r2SCAN run on Al2O4Sr (P6_122) finished: ΔEf = -3.31 eV atom⁻¹ [observed: Al2O4Sr (P21): formation enthalpy -2325 kJ/mol (298 K, Barin's thermochemical tables)]
r2SCAN run on LaGaSn (P3m1) finished: solar absorptance at zero transmittance = 47 %, T_lum (film thickness 10 nm) = 22 %, width of the photon-energy range with hyperbolic dispersion = 0.00 eV, mean ε2 over 800–2500 nm (interband only, no Drude term) = 33
r2SCAN+rVV10 shifted to the HSE06 gap run on C9H11FN6O2 (P-1) finished: direct absorption onset at α = 1 μm⁻¹ = 4.26 eV, computed energy difference ΔE (absorption onset minus band gap) = 0.03 eV, direct absorption onset at α = 10 μm⁻¹ = 4.40 eV, linear absorption coefficient (direct transitions, 589 nm) = 0.00 per μm, theoretical maximum power conversion efficiency of a 0.5 μm thick solar cell from direct absorption = 0.0 %
r2SCAN run on F5NaRbSc (C2/c) finished: DOS effective mass md* of the conduction band = 2.7 m₀, Nc at 300 K = 1.1e+20 per cm³, ΔE to next CB = 0.02 eV, effective mass (holes) = 21 m₀, hole density-of-states effective mass = 22 m₀, VB effective density of states at 300 K = 2.6e+21 per cm³
r2SCAN run on Co2MgP (Pnma) finished: N(EF) = 0.34 per eV per atom
r2SCAN run on Mg2Pd3Y2 (C2/m) finished: real dielectric function ε1(633 nm) = -7.4, Im(ε) at 633 nm = 11
r2SCAN+U run on Ca2CrO6Rh (P2_1/c) finished: N(EF) = 0.38 per eV per atom
r2SCAN run on Co4Ge6Mn (I-42m) finished: electron occupation of the 4p subshell per germanium atom = 2.8, occupied Ge 4p band center relative to the Fermi level = -4.22 eV